{"formula": "RuNiAgAl2 (110) surface", "sg": "I4mm, tetragonal", "case": "6.3 Å film", "xc": "DFT (PBEsol)", "work function [eV]": 4.7}
{"formula": "Ga3Te2Se", "case": "isolated sheet", "xc": "DFT (LDA)", "calculated widest gap in the density of states around E_F [eV]": 1.533, "calculated highest occupied to lowest unoccupied eigenvalue gap [eV]": 1.533}
{"formula": "WSeTe", "sg": "R3m", "case": "sheet, 3 layers", "xc": "MACE-MPA-0+D3(BJ) (machine-learned potential)", "cleaving energy [J m⁻²]": 0.7}
{"formula": "γ-GaSe", "sg": "R3m", "case": "sheet, 2 layers", "xc": "PBE0@PBE", "calculated energy band gap [eV]": 2.9, "experiment": "GaSe (R3m): band gap = 2.3 eV (film, doped, 3 layers, 77 K, Scanning tunnelling spectroscopy)"}
{"formula": "TeO2 (101) surface", "sg": "P43212, tetragonal", "case": "8.1 Å film", "xc": "hybrid DFT (HSE06)", "IP [eV]": 6.8}
{"formula": "LaFe2P2", "sg": "I4/mmm, tetragonal", "xc": "PET-OMat-S (machine-learned potential)", "cell volume per atom [Å^3/atom]": 16}
{"formula": "TaWS3Se", "sg": "P3m1", "xc": "DFT (LDA)", "remark": "doubtful", "DOS within ~0.4 eV of E_F [states/eV per atom]": 0.344}
{"formula": "fcc Ni (111) surface", "case": "4.0 Å film", "xc": "DFT (LDA)", "average nearest-neighbour interatomic distance [angstrom]": 2.380, "film thickness t from the outermost nuclear positions [angstrom]": 1.927, "smallest interatomic separation [angstrom]": 2.380}
{"formula": "TaWSe4", "case": "Sb_Ta center in a sheet, 25% Sb", "xc": "DFT (PBEsol)", "remark": "doubtful: the average over energy may be far from the value at the Fermi level itself, and can even change the other way", "DOS within ~0.4 eV of E_F [states/eV per atom]": 0.300}
{"formula": "In4Ga2Se5S", "sg": "Cm, monoclinic", "case": "isolated sheet, 1 layer", "xc": "PBE+D3(BJ)", "average nearest-neighbour interatomic distance [angstrom]": 2.551, "height difference Δz between the highest and lowest atoms [angstrom]": 5.397, "a-axis lattice constant [angstrom]": 3.899, "cell length b [angstrom]": 20.27}
{"formula": "Fe2Ni (10-11) surface", "sg": "P-3m1, trigonal", "case": "7.9 Å film", "xc": "DFT (PBE)", "remark": "doubtful: it includes the strain energy of another functional's geometry", "E_surf [J m⁻²]": 2.3}
{"formula": "Al6As2PSb3", "sg": "Cm, monoclinic", "xc": "PW91", "remark": "doubtful: it includes the strain energy of another functional's geometry", "E_form [eV atom⁻¹]": -0.4}
{"formula": "matlockite PbFCl", "case": "In_Pb center, under -1.5% of biaxial strain in the (001) plane, 12.5% In", "xc": "PBE0@PBE", "calculated highest occupied to lowest unoccupied eigenvalue gap [eV]": 1.974, "net spin magnetization integrated over the cell [Bohr magnetons]": 1, "largest local magnetic moment (spin contribution) [Bohr magnetons]": 0.303}
{"formula": "Ti2NBr", "sg": "P-6m2, hexagonal", "case": "under -1% of biaxial strain in the (0001) plane (on the ordered crystal's own axes)", "xc": "DFT (PBE)", "DOS within ~0.4 eV of E_F [states/eV per atom]": 0.585}
{"formula": "LiNCO", "sg": "Cm", "xc": "DFT (PBE)", "static ε_r": 10}
{"formula": "Al2NP (11-20) surface", "sg": "P3m1, trigonal", "case": "10.5 Å film", "xc": "BLYP", "EA [eV]": 3.7}
{"formula": "MoReS2Se2", "sg": "P21/m, monoclinic", "case": "isolated sheet, 1 layer", "xc": "DFT (LDA)", "DOS within ~0.2 eV of E_F [states/eV per atom]": 0.476}
{"formula": "SrCaHf2O6", "sg": "I-42m, tetragonal", "xc": "DFT (PBE)", "calculated energy band gap [eV]": 4.2}
{"formula": "Zn5Se2Te3", "sg": "R3m, rhombohedral", "xc": "DFT (PBEsol)", "compression modulus [GPa]": 55}
{"formula": "SnGeSSe3", "case": "isolated sheet", "xc": "DFT (r2SCAN)", "remark": "doubtful", "IP [eV]": 6.1}
{"formula": "monoclinic ZrO2", "sg": "P21/c", "xc": "HSE06@PBE", "calculated energy band gap [eV]": 5.6, "experiment": "band gap = 5.5 eV"}
{"formula": "Li8SiGeO8", "sg": "Amm2, orthorhombic", "xc": "DFT (PBE)", "cell volume per atom [Å^3/atom]": 10}
{"formula": "Ga3N2As", "sg": "I-4m2", "case": "(100) surface, 7.0 Å film", "xc": "PBE+D3", "work function [eV]": 4.0}
{"formula": "SnGeTe2 (010) surface", "sg": "Cm, monoclinic", "case": "8.6 Å film", "xc": "DFT (r2SCAN)", "remark": "doubtful: it includes the strain energy of another functional's geometry", "E_surf [J m⁻²]": 0.2}
{"formula": "WMoTe4", "sg": "P-6m2", "case": "In substituting for Mo, 1 in 4", "xc": "DFT (PBE)", "remark": "doubtful: it includes the strain energy of another functional's geometry", "ΔE_sub [eV]": 2.3}
{"formula": "ZrSiO4", "case": "(001) film, about 8 Å thick, with S for the outermost O", "xc": "HSE06@PBE", "calculated energy band gap [eV]": 2.4}
{"formula": "BaSrF4", "sg": "P4/nmm", "xc": "HSE06@PBE", "calculated E_g (direct) [eV]": 8.868}
{"formula": "InGaSbAs (11-20) surface", "sg": "R3m, rhombohedral", "case": "4.3 Å film", "xc": "SevenNet-0 (machine-learned potential)", "E_surf [J m⁻²]": 0.3}
{"formula": "MnFe2Si", "sg": "Fm-3m", "case": "(110) surface, 7.8 Å film", "xc": "DFT (PBEsol)", "remark": "doubtful", "DOS within ~0.2 eV of E_F [states/eV per atom]": 0.984, "degree of spin polarisation around E_F [%]": 47.80, "largest local magnetic moment (spin contribution) [Bohr magnetons]": 2.696}
{"formula": "CuPt-ordered In2AsSb", "sg": "R3m, rhombohedral", "case": "Ge_Sb center, 1 in 7", "xc": "DFT (PBE)", "ΔE_sub [eV]": 0.7}
{"formula": "NbVO5", "sg": "Cm", "case": "(010) surface, 3.7 Å film", "xc": "hybrid DFT (HSE06)", "EA [eV]": 4.2}
{"formula": "graphite (C)", "sg": "P63/mmc", "case": "neutral H interstitial, 36-atom cell", "xc": "DFT (LDA)", "remark": "doubtful: the moment doesn't fit the electron count, so bands are partly filled on this k-mesh", "net spin magnetization integrated over the cell [Bohr magnetons]": 0.567, "largest local magnetic moment (spin contribution) [Bohr magnetons]": 0.036}